Calculated properties

[MACE-MPA-0 (machine-learned potential)] Pb4Zn2Se4TeS (Amm2) (remark: without LO-TO splitting): top optical phonon = 281 cm⁻¹
[LAK] GeSnO4 (P-6m2): mean electron mass = 0.36 electron masses
[r2SCAN] CuAu-ordered CuInS2 (P-4m2), +1% uniaxial strain along [100]: volume = 21.3 Å³ per atom [measured: unstrained CuInS2 (I-42d): volume = 21.20 Å³/atom (diffraction)]
[PBE+D3(BJ)] CdSn5O6 (Cm): hole mass (harmonic mean over directions) = 1.077 m_e
[r2SCAN+D3(BJ)] TaMo2ReS8 (P2/m): energy of formation = -0.77 eV per atom
[PBE+D3(BJ)] VSn2Se6 (P-3m1): lattice constant a = 3.731 Å, lattice constant c = 17.47 Å, density = 6.010 g/cm³, mean distance to the nearest neighbour = 2.654 Å, shortest distance from Se to its first shell of neighbours = 2.557 Å, longest distance from Se to its first shell of neighbours = 2.703 Å
[PBEsol] EuGe2 (europium digermanide) (P6/mmm) (remark: doubtful): density of states within about 0.2 eV of the Fermi level = 0.376 states/eV per atom, spin polarisation near the Fermi level = 18.45 %
[PBEsol] TaTiCo6 (P-6m2): theoretical band gap = 0.00 eV
[PBE] WN (tungsten mononitride) (P63/mmc), uniaxial strain ε = +1.5% along [1-100]: lattice constant a = 2.884 Å, lattice constant c = 11.56 Å, density = 15.94 g/cm³, mean distance to the nearest neighbour = 2.177 Å, shortest distance from W to its first shell of neighbours = 2.157 Å, longest distance from W to its first shell of neighbours = 2.240 Å [measured: unstrained WN (phase not stated): density = 15940 kg/m³]
[r2SCAN] Pt2GeSi (Pmc21): energy of formation = -0.57 eV per atom
[PBEsol] FeCoNi (I4mm), 4 GPa: net moment = 1.62 μB per atom [measured: Fe0.3333Co0.3333Ni0.3333 (alloy, Fm-3m) at ambient pressure: saturation moment per atom = 1.7 μB (5 K, SQUID magnetometry)]
[PBEsol] SiAl2 (P-3m1): energy of formation = 0.10 eV per atom
[PET-OMAD-S (machine-learned potential)] Ti2N (dititanium nitride) (R-3m): volume = 12.1 Å³ per atom [measured: Ti2N (I41/amd): volume = 12.58 Å³/atom (diffraction)]
[PBE] Ti8C5 (R-3m), (0001) plane strained biaxially by -2.25%, remaining dimensions unchanged: mean distance to the nearest neighbour = 2.092 Å, shortest distance from Ti to its first shell of neighbours = 2.084 Å, longest distance from Ti to its first shell of neighbours = 2.132 Å
[r2SCAN+D4] Ga4TeSe2S (P3m1), (0001) in-plane biaxial strain of -3.6%: theoretical smallest direct gap = 1.039 eV
[PBEsol] Cd2InAs (P63/mmc), 2 GPa: lattice constant a = 4.731 Å, lattice constant c = 9.448 Å, density = 7.518 g/cm³, mean distance to the nearest neighbour = 2.884 Å, mean distance from the Cd site to its 11 nearest neighbours = 3.165 Å